First-principles data

Crystal & Space group & Functional & Remark & Result & lab value \\
\hline
cubic CsSnBr3 & Pm-3m & DFT (r2SCAN) & - & ε$_∞$ (r2SCAN) 6.84 & - \\
BaCrCl$_4$ & I4$_1$md & DFT-PBE & - & mass density 2.84 g/cm3; E$_{compound}$ − E$_{competing}$ phases 116 meV atom⁻¹; cohesive energy 3.68 eV/atom & - \\
full-Heusler Co$_2$HfSi & - & DFT (r2SCAN) & - & net spin moment 0.50 μB per atom & - \\
MnFePd2 & I4/mmm & DFT (r2SCAN) & - & bulk modulus 156 GPa & - \\
CsPbSb & P-4m2 & r2SCAN+rVV10 & - & cell volume per atom 41.5 Å³ per atom & - \\
Nb$_3$S$_7$ & P$\bar{6}$ & DFT (r2SCAN) & - & mass density 3.73 g/cm3; E$_{compound}$ − E$_{competing}$ phases 166 meV atom⁻¹; cohesive energy 4.94 eV/atom; DOS(E$_F$) 0.41 per eV per atom & - \\
Zn$_2$GeSe$_4$ & I$\bar{4}$ & HSEsol & - & heat of formation -0.61 eV/atom & - \\
LiMnF4 & P21/c & HSE06+D3 & - & calculated minimum direct energy gap 4.50 eV; mass density 3.53 g/cm3 & - \\
Cs2NaLaI6 & P21/c & DFT-PBE & - & cell volume per atom 49.6 Å³ per atom & - \\
europium(II) telluride & F$\bar{4}$3m & r2SCAN+rVV10 & - & cell volume per atom 48.4 Å³ per atom & EuTe (Fm-3m): volume 35.68 Å³/atom (diffraction) \\
ZnHfN2 & P63mc & DFT (r2SCAN) & - & net spin moment 0.00 μB per atom & - \\
TiMnGa & P-62m & DFT (r2SCAN) & - & net spin moment 0.71 μB per atom & - \\
W$_2$Co$_{21}$B$_6$ & Fm$\bar{3}$m & DFT (r2SCAN) & the magnetic order is undecided & maximum on-site magnetic moment 2.12 Bohr magnetons; saturation magnetization 1.02 T; Fermi-level spin polarization magnitude 43 % & - \\
NbSiCl$_8$ & C2/m & r2SCAN+rVV10 & - & net spin moment 0.00 μB per atom & - \\
YSb & P63/mmc & r2SCAN+rVV10 & - & cell volume per atom 30.4 Å³ per atom & YSb (Fm-3m): volume 29.28 Å³/atom (diffraction) \\
Cs$_2$KCd$_3$As$_3$ & P6$_3$/mcm & r2SCAN+rVV10 & - & cell volume per atom 32.9 Å³ per atom & - \\